Computed values

Crystal, Space group, Case, lab value, Functional, Remark, Result
Cu3Ga5Ru, I-4m2, pressure: 5 GPa, -, TPSS, doubtful, DOS near EF (about ±0.2 eV) 0.423 states/eV per atom
Ni2SbZr, Fm-3m, -, -, LDA, -, DOS near EF (about ±0.2 eV) 0.356 states/eV per atom; mean carrier speed at the Fermi energy 6.177 10⁵ m/s
NiPt2Sn, P4/mmm, -, -, optB86b-vdW, -, lowest q = 0 optical phonon frequency ν_opt (minus sign if imaginary) 73.01 cm^-1
AsLu2Te, P63/mmc, -, -, r2SCAN, -, "elastic constant C33 138.7 GPa; elastic constant C44 69.01 GPa; Voigt-Reuss-Hill Poisson ratio ν_VRH 0.229; speed of sound (longitudinal, polycrystalline) 4.037 km s⁻¹; transverse wave speed cT in a polycrystalline solid 2.393 km s⁻¹; Debye temperature from elastic wave velocities 269.7 K"
sulfur, C2/c, strained +1.5% in shear between [010] and [001], -, LDA, -, mh* (harmonic average over directions) 0.309 m_e; strain-induced change in total energy 0.245 meV atom⁻¹; shear stress σs 0.241 GPa
AsBi2PSc4, P2/m, "under biaxial strain of -3% in the (010) plane, other dimensions fixed", -, r2SCAN+rVV10, -, DOS near EF (about ±0.2 eV) 0.204 states/eV per atom
In2O6SnZn, R3, -, -, mBJ, -, mh* (harmonic average over directions) 2.411 m_e; median optical transition energy 10.60 eV
Hf2Si4TaZr, Pmmm, -, -, PET-OMAD-S (machine-learned potential), -, volume 17 Å^3/atom
zirconium dodecaboride, Fm-3m, -1% biaxial strain parallel to (001), "unstrained ZrB12 (Fm-3m): band gap 0 eV (a metal, no gap)", r2SCAN, -, theoretical energy gap 0.0 eV
Ti4CoAl3, Cm, -, -, SOGGA11, doubtful: it includes the strain energy of another functional's geometry, heat of formation -0.2 eV per atom
KNaCdSnS4, I-4, +1.5% shear strain between [100] and [001], -, PET-OMat-S (machine-learned potential), -, strain-induced change in total energy 0.257 meV atom⁻¹; shear stress σs 0.193 GPa
Fe2Pt5Zn, I4/mmm, ferromagnetic, -, LDA, doubtful: it includes the strain energy of another functional's geometry, heat of formation -0.2 eV per atom
La2MgSe6Si, R-3, -, -, vdW-DF-cx, doubtful: it includes the strain energy of another functional's geometry, heat of formation -1.3 eV per atom
AsAu2Cu, P4/mmm, -, -, PET-MAD-S 1.6 (machine-learned potential), -, elastic constant C11 175.7 GPa; elastic constant C12 86.21 GPa; elastic constant C13 96.58 GPa; elastic constant C33 127.2 GPa; elastic constant C44 -6.03 GPa
Cr2PPtW, P4/mmm, -, -, r2SCAN, -, magnetic moment per atom 0.0 μB per atom
hafnium oxide, P42/nmc, strained +1.5% in shear between [001] and [110], -, r2SCAN, -, strain-induced change in total energy 0.174 meV atom⁻¹; shear stress σs 0.325 GPa
AgAlGaNaO4, I-4, "ordered, space group I-4, 33% unlike pairs", -, PBEsol, -, heat of formation -1.9 eV per atom
Ni7PdSi8, Cm, +1% biaxial strain parallel to (010), -, MACE-MPA-0 (machine-learned potential), -, strain-induced change in total energy 0.971 meV atom⁻¹; avg. in-plane stress (+ = tension) 1.251 GPa
rutile-type ruthenium dioxide, -, -, -, PBEsol+DMFT, -, maximum long-time d-shell magnetic moment in the paramagnetic phase 0.668 Bohr magnetons; highest instantaneous on-site magnetic moment of the d electrons 1.668 Bohr magnetons; effective mass enhancement 1.675
Cl6CuNi, R-3, -, -, r2SCAN, -, DOS near EF (about ±0.2 eV) 0.950 states/eV per atom
HgSe2SnTe2Zn2, P1, -, -, r2SCAN, -, heat of formation -0.4 eV per atom
Ag2Se2SiTe2Zn, C2, -, -, PBEsol, without LO-TO splitting, highest phonon wavenumber at q = 0 (without LO–TO splitting) 382 cm^-1
BaPdO3, P63/mmc, -, -, HSE06, -, calculated density 6.555 g/cm^3; mean nearest-neighbor separation 2.166 Å; unit-cell edge length a 5.706 Å; cell length c 5.243 Å; ⟨d⟩ from the Pd site to its 6 NNs 1.994 Å
BaPb3, R-3m, "under uniaxial strain of +2.25% in the [0001] direction, other dimensions fixed", "unstrained BaPb3 (R-3m): band gap 0 eV (a metal, no gap)", PBEsol+D3(BJ), -, theoretical energy gap 0.0 eV